HfNbCN in No. 123 by rev-vdW-DF2 -> cell volume per atom 11 Å³ per atom
Fe4N (tetrairon mononitride) in No. 221 by PBE (remark: doubtful) -> cell volume per atom 11 Å³ per atom [measured: Fe4N (P-43m): volume 10.89 Å³/atom (diffraction)]
hcp metallic rhodium, 1.5 GPa by MEAM (force field) -> cell volume per atom 14 Å³ per atom [measured: Rh (Fm-3m) at ambient pressure: volume 13.75 Å³/atom (diffraction)]
TaWAs2Cl2 in No. 187 by PBE+D3(BJ) -> cell volume per atom 18 Å³ per atom
Zn3P2 (trizinc diphosphide) in No. 224 by PET-OMAD-S (machine-learned potential) -> cell volume per atom 18 Å³ per atom [measured: Zn3P2 (P42/nmc): volume 18.59 Å³/atom (diffraction)]
TiHf2NbSi4 in Pmmm, +1.6% biaxial strain in the (100) plane by PBEsol -> cell volume per atom 16 Å³ per atom
MoRh in No. 166, under biaxial strain of -1% in the (0001) plane by PET-OMAD-S (machine-learned potential) -> cell volume per atom 14 Å³ per atom
Ti8C5 in No. 166, under biaxial strain of +0.5% in the (0001) plane by r²SCAN -> cell volume per atom 12 Å³ per atom
SbNbAs2Cl2 in P-6m2 by PBE+D3(BJ) -> cell volume per atom 21 Å³ per atom
Ga3PAs2 in No. 9 by SevenNet-0 (machine-learned potential) -> cell volume per atom 23 Å³ per atom
Nb3Pt2Al7 in No. 69 by PBEsol -> cell volume per atom 16 Å³ per atom
Lu2Ru3Si5 in Ibam by r²SCAN -> cell volume per atom 16 Å³ per atom [measured: Lu2Ru3Si5 (P4/mnc): volume 15.69 Å³/atom (diffraction)]